* CsCuO (Cmcm): PBEsol a 5.910 Å, unit-cell parameter b 10.40 Å, length of lattice vector c 4.967 Å, density 4.621 g cm⁻³, average nearest-neighbor distance ⟨d_NN⟩ 2.219 Å [observed: a = 5.899, b = 10.238, c = 5.086 Å (diffraction, on the paper's own axes)]
* trigonal VTiS4 (P-3m1), (0001) biaxial strain, ε_∥ = -2.4%, ε_⊥ = 0: LDA density of states N(E) averaged over approximately E_F ± 0.2 eV 0.544 states/eV per atom, spin polarization near E_F 2.67 %, largest local magnetic moment (spin contribution) 0.212 μ_B
* β′-RuTa, P4/mmm starting geometry: PBEsol volume 15.5 Å^3/atom [observed: volume 15.96 Å³/atom (diffraction)]
* hexagonal Bi2InAg (P-6m2), with the lattice vectors of AgInSn2: r2SCAN (remark: doubtful) density of states N(E) averaged over approximately E_F ± 0.2 eV 0.489 states/eV per atom
* ThFe2 (Fd-3m), at 6 GPa: PBEsol density of states N(E) averaged over approximately E_F ± 0.2 eV 1.406 states/eV per atom, spin polarization near E_F -49.58 %, largest local magnetic moment (spin contribution) 1.475 μ_B
* cubic Mo (Im-3m): PET-MAD-S 1.6 (machine-learned potential) shear modulus (VRH average) 102.1 GPa, VRH-averaged elastic modulus E 256.1 GPa, elastic tensor component C11 309.4 GPa, elastic tensor component C12 106.3 GPa, elastic tensor component C44 102.4 GPa, Poisson's ratio ν_H in the Hill approximation 0.255 [observed: shear modulus 122.9 GPa, Young's modulus 343 GPa (single crystal or bulk), C11 441 GPa (bcc, single crystal, 300 K, adiabatic), C12 176 GPa (single crystal, 293 K, ultrasonic), C44 109.2 GPa (bcc, 298 K), Poisson's ratio 0.32 (bcc, 298 K)]
* 2H-Ge: AM05 (remark: without LO-TO splitting) highest-frequency Γ mode without LO–TO splitting 286 cm^-1 [observed: highest zone-centre phonon 299 cm⁻¹ (4-layer polytype, powder, Raman)]
* tetragonal NiPtFeCr (P4mm): PBE density of states N(E) averaged over approximately E_F ± 0.2 eV 0.960 states/eV per atom, Fermi velocity averaged over the Fermi surface 2.736 10⁵ m/s, spin polarization near E_F -12.98 %, largest local magnetic moment (spin contribution) 2.847 μ_B
* tetragonal CaFCl (P4/nmm), (001) biaxial strain, ε = +1.5%: LDA softest optical mode frequency at q = 0 (negative if unstable) 145.7 cm^-1, average high-frequency dielectric constant 3.239, long-wavelength index of refraction (isotropic average) 1.800, optical anisotropy Δn (n_e − n_o) -0.032 [observed: unstrained CaFCl (rorisite, P4/nmm): refractive index 1.635 (at 589 nm, along c)]
* Ge2ZrTiO6 (P4/mmm): SevenNet-0 (machine-learned potential) volume 13.1 Å^3/atom
* orthorhombic ReCd2C2 (Imm2): MACE-MPA-0 (machine-learned potential) softest optical mode frequency at q = 0 (negative if unstable) -184.7 cm^-1
* orthorhombic HgNa2SiO4 (C2221): r2SCAN (remark: doubtful: two programs disagree under PBEsol) directionally averaged hole effective mass (harmonic mean) 3.130 m_0